As measured, Y2O3 (cubic, Ia-3) has a mean surface energy of 1.66 J/m² (surface enthalpy). With r2SCAN, we obtain for the (111) surface plane of C-type yttrium oxide a surface energy σ of 1.07 J m-2.
With r2SCAN, we obtain for Ti2CoAl8 [P4/mmm, no. 123] a r.m.s. velocity on the Fermi surface of 5.06 10⁵ m/s, a plasma frequency for light polarized along a of 4.69 eV, a plasma frequency along the b axis of 4.69 eV and a plasma frequency ω_p along c of 2.54 eV.
With r2SCAN, we obtain for TiPtZn2 [Fm-3m, no. 225] a crystallographic density D_x of 10.79 g/cm^3, a formation energy ΔE_cp relative to the most competing phases of 87 meV atom⁻¹, a cohesive energy (E_coh) of 3.83 eV per atom and a density of states at the Fermi level of 0.56 per eV per atom.
Experiment gives PbS (Fm-3m) a formation enthalpy of -100.4 kJ/mol, or -0.5203 eV/atom (298 K). With r2SCAN+rVV10, we obtain for lead sulfide [Pnma, no. 62] a formation energy per atom of -0.66 eV per atom.
Calculations on MgBe2Se3 [Cmc21] (temperature: 300) with r2SCAN+rVV10 yield a c-axis lattice thermal conductivity at room temperature from the Boltzmann transport equation with r2SCAN of 20.57 W m⁻¹ K⁻¹.
With r2SCAN0, we obtain for β-magnesium molybdate a high-frequency dielectric constant of 2.99, a lowest zone-center optical phonon frequency of 44 cm-1 and a highest phonon frequency at Γ with the non-analytical term correction of 1073 cm-1.
With r2SCAN, we obtain for hollandite KTi4O8 an elastic shear modulus of 43 GPa and a modulus of elasticity of 118 GPa.
Calculations on Ca3Ge2As4 [P21/c, no. 14] with HSE06 with spin-orbit coupling where it matters, over all directions yield a m_e* of 0.56 m_e.
Calculations on Sc5In2Bi2 [Cmce, no. 64] with r2SCAN+rVV10, from the optical spectrum yield a Drude plasma frequency of 1.22 eV.
Calculations on Ti2AlSi3 [Amm2, no. 38] (wavelength: 300, thickness: 10) with PBEsol yield a CIE 1976 colour parameter b* of 0.0, a C* of 0.0, a solar absorptance α_s (flat surface) of 46 %, a luminous transmittance in daylight (10 nm film) of 19 %, a width of the photon-energy range with indefinite permittivity of 0.00 eV and a polarization-dependent reflectance difference (300 nm) of 6 points.
Calculations on Cu2SiTe2S [Cmc21, no. 36] with r2SCAN yield a lattice thermal conductivity along the a axis at room temperature from the Boltzmann transport equation with r2SCAN of 4.26 W m⁻¹ K⁻¹, a κ_lat,b (300 K, BTE, r2SCAN) of 4.27 W m⁻¹ K⁻¹, a c-axis lattice thermal conductivity at room temperature from the Boltzmann transport equation with r2SCAN of 4.57 W m⁻¹ K⁻¹, a phonon mean free path at 50% cumulative lattice thermal conductivity at room temperature (BTE, r2SCAN) of 134.8 nm, an isotropic average of the lattice thermal conductivity tensor at room temperature without isotopic disorder (phonon Boltzmann equation, r2SCAN meta-GGA) of 4.42 W m⁻¹ K⁻¹ and a four-phonon contribution to the total scattering rate of heat-carrying phonons at room temperature (BTE, r2SCAN) of 10.9 %.
Calculations on CuIn3P2S2 [P-4m2, no. 115] with r2SCAN yield a crystallographic density D_x of 4.73 g/cm^3, a formation energy ΔE_cp relative to the most competing phases of 15 meV atom⁻¹ and a cohesive energy (E_coh) of 3.47 eV per atom.
With r2SCAN+rVV10, we obtain for ordered Mg0.4Hg0.2Zn0.4Se [I-4m2, no. 119] an average volume per atom of 25.1 Å³ per atom.
Calculations on Y2S [P4/nmm, no. 129] with r2SCAN yield a r.m.s. velocity on the Fermi surface of 4.26 10⁵ m/s, a plasma frequency for light polarized along a of 2.92 eV, a plasma frequency along the b axis of 2.92 eV and a plasma frequency ω_p along c of 1.10 eV.
Calculations on Mg2SnGeN4 [Pc] (temperature: 300, grain: 20) with HSE06 yield a lattice thermal conductivity along the c axis at room temperature (BTE, HSE06) of 48.15 W m⁻¹ K⁻¹.
With r2SCAN with the coupling to phonons, we obtain for TiNb5C5 [C2/m] a γ (r2SCAN, with SOC correction if any) of 12.49 mJ/(mol K²).
With r2SCAN+rVV10, we obtain for Sc2Ni2In [P4/mbm, no. 127] an average interband ε_2 from 800 to 2500 nm of 44.4, an average C_abs/V of a small sphere in water (λ = 700–1350 nm) of 4.9 μm² per μm³ and an average C_abs/V of a small sphere in water (λ = 400–700 nm) of 16.6 μm² per μm³.
In experiments on HfSiTe (P4/nmm), the volume is 21.84 Å³/atom (diffraction). With optB86b-vdW, we obtain for hafnium silicon telluride [P4/nmm, no. 129] an average volume per atom of 21.8 Å³ per atom.
With G₀W₀@r2SCAN, we obtain for RuPt8 [I4/mmm] a G0W0 electron lifetime at 2 eV of 4.6 fs, an electron λ_inel (2 eV, G₀W₀) of 5.7 nm, an electron λ_inel (5 eV, G₀W₀) of 2.6 nm, a G0W0 hole lifetime at 2 eV of 3.2 fs and a hole IMFP at 2 eV (G0W0) of 1.4 nm.
Calculations on ordered In0.5Al0.5As [R3m, no. 160] with r2SCAN yield a net magnetization of 0.00 μ_B/atom.
Calculations on Pb2YSbO6 [C2/c, no. 15] with AMSET (on HSE06's bands) yield a μ_e in the photodiode of 33.4 cm² V⁻¹ s⁻¹ and a hole drift mobility in the photodiode of 8.6 cm² V⁻¹ s⁻¹.
With r2SCAN, we obtain for La3Ir2O [C2/c] an average volume per atom of 23.8 Å³ per atom.
With r2SCAN+rVV10, we obtain for In3AsSe6 [P-1, no. 2] a lattice thermal conductivity along the a axis at room temperature from the Boltzmann transport equation with r2SCAN of 1.33 W m⁻¹ K⁻¹, a κ_lat,b (300 K, BTE, r2SCAN) of 0.87 W m⁻¹ K⁻¹, a c-axis lattice thermal conductivity at room temperature from the Boltzmann transport equation with r2SCAN of 0.63 W m⁻¹ K⁻¹, a phonon mean free path at 50% cumulative lattice thermal conductivity at room temperature (BTE, r2SCAN) of 11.4 nm, an isotropic average of the lattice thermal conductivity tensor at room temperature without isotopic disorder (phonon Boltzmann equation, r2SCAN meta-GGA) of 0.91 W m⁻¹ K⁻¹ and a four-phonon contribution to the total scattering rate of heat-carrying phonons at room temperature (BTE, r2SCAN) of 9.0 %.
With DD-r2SCANH with spin-orbit coupling, we obtain for K2CuTaSe4 [Fddd, no. 70] a calculated band-gap energy of 3.50 eV.
With r2SCAN+rVV10, we obtain for ordered Mg0.5Cd0.25Zn0.25S [Pmn21, no. 31] a crystallographic density D_x of 3.31 g/cm^3, a formation energy ΔE_cp relative to the most competing phases of 31 meV atom⁻¹ and a cohesive energy (E_coh) of 3.62 eV per atom.
With r2SCAN, we obtain for CdMn2O4 [I41/amd] a maximum local magnetic moment of 3.25 μ_B, a J_s of 0.00 T and an energy of the lowest non-ferromagnetic order relative to the ferromagnetic state of -61 meV per magnetic atom.
Calculations on HgPt2Te3 [P-3m1, no. 164] with r2SCAN+rVV10 yield a compression modulus of 60 GPa.
Calculations on ordered BeSiAs1.5P0.5 [C2, no. 5] with r2SCAN yield a crystallographic density D_x of 3.73 g/cm^3, a formation energy ΔE_cp relative to the most competing phases of 4 meV atom⁻¹ and a cohesive energy (E_coh) of 3.94 eV per atom.
With r2SCAN, we obtain for Fe2Co3Al [P-3m1, no. 164] a compression modulus of 207 GPa.
With HSE06+D3, we obtain for GeTeSe [P21/m, no. 11] a formation energy per atom of -0.11 eV per atom.
With r2SCAN, Reuss's bound at 300 K, we obtain for RuIr2 [P-3m1, no. 164] a Reuss bulk modulus K_R at room temperature (r2SCAN) of 352.1 GPa.
With HSE06 with spin-orbit coupling where it matters, at 300 K, we obtain for CuPt-ordered GaAlAs2 [R3m] a HSE06 hole DOS mass of 0.59 m_e.